compound  space group  theory  volume [Å³/atom]  observed
rock-salt KCl  No. 225  LDA  28.1  volume 30.94 Å³/atom (diffraction)
RuPdSn8  I-4c2  vdW-DF-cx  23.9  -